Calculated properties

Formula  Symmetry  Case  Functional  Remark  Result  measured
Ni3Sn2Bi2  Cm  +2% uniaxial strain along [100]  DFT-PBE  -  mean atomic volume 20.1 Å3/atom  -
GaInNAs  R3m, #160  uniaxial strain ε = -1% along [0001]  DFT-PBE  -  length of lattice vector a 3.821 angstrom; c-axis lattice parameter 18.58 angstrom; density 5.800 g/cm³; mean nearest-neighbour (NN) spacing 2.154 angstrom; shortest Ga–X distance (X in the first shell) 1.958 angstrom; longest Ga bond length in the first coordination shell 1.958 angstrom  -
Mn2BaB2O6  I4/mcm, #140  -  PBE+U  -  magnetization M 0.00 μB/atom  -
Ge2SbGaTe5  P3m1, #156  uniaxial strain ε = -1.2% along [0001]  rev-vdW-DF2  -  mean atomic volume 28.3 Å3/atom  -
Pb4SSe2Te  R3m  +0.5% biaxial strain in the (0001) plane  DFT-PBE  -  energy relative to the unstrained structure 0.310 meV atom⁻¹; average of the two in-plane principal stresses (tension taken as positive) 0.340 GPa  -
FeNi  P-6m2, #187  -  rev-vdW-DF2  -  average DOS within approximately ±0.2 eV of the Fermi level 0.962 states/eV per atom; ⟨vF⟩ 3.105 10⁵ m/s; spin polarization around the Fermi energy -46.10 %; maximum atom-resolved spin moment 2.368 Bohr magnetons  Fe0.5Ni0.5 (alloy, Fm-3m): ordered moment 2.54 μB (single crystal, for Fe, 300 K, disordered, neutron scattering)
ordered Sn0.5Ge0.5  I-4m2, #119  ε_biax = +1% in the (110) plane  DFT-PBE  -  length of lattice vector a 5.564 angstrom; c-axis lattice parameter 3.112 angstrom; density 6.597 g/cm³; mean nearest-neighbour (NN) spacing 2.889 angstrom; shortest Ge–X distance (X in the first shell) 2.889 angstrom; longest Ge bond length in the first coordination shell 3.112 angstrom  -
2H-WS2  P63/mmc  +1.5% biaxial strain in the (0001) plane  rVV10  -  me* 0.46 mₑ  -
4H-Cu  P63/mmc, #194  uniaxial strain ε = +0.5% along [11-20]  DFT (LDA)  -  mean atomic volume 10.9 Å3/atom  unstrained Cu (Fm-3m): volume 11.49 Å³/atom (180 K, diffraction)
ordered Ba0.5Ca0.5TaO3  I-42m, #121  with the lattice vectors of SrCaTa2O6  DFT-PBEsol  -  average DOS within approximately ±0.2 eV of the Fermi level 0.246 states/eV per atom  -
ordered Sn0.5Si0.5O2  C2221, #20  -  DFT-PBE  -  formation energy from the elements -2.05 eV atom⁻¹  -
Bi2TeSe  P3m1  -1.5% uniaxial strain along [1-100]  PET-MAD-S 1.6+D3(BJ) (machine-learned potential)  -  mean atomic volume 32.1 Å3/atom  -
SnGeTe2  Cm  -  MACE-MPA-0 (machine-learned potential)  without LO-TO splitting  highest optical phonon frequency at Γ 152 1/cm  -
InAu2  P63/mmc, #194  -  DFT-r2SCAN  doubtful: it includes the strain energy of another functional's geometry  formation energy from the elements -0.11 eV atom⁻¹  -
ordered Ga0.5Al0.5P  P-4m2, #115  ε_biax = -2.4% in the (100) plane  RPBE+D3  -  hole eff. mass (directional harmonic avg.) 0.294 mₑ; energy relative to the unstrained structure 13.44 meV atom⁻¹; average of the two in-plane principal stresses (tension taken as positive) -4.339 GPa  -
ordered TiSeTe0.25S0.75  -  sheet  DFT-HSE06  doubtful  ionization potential 5.33 eV  -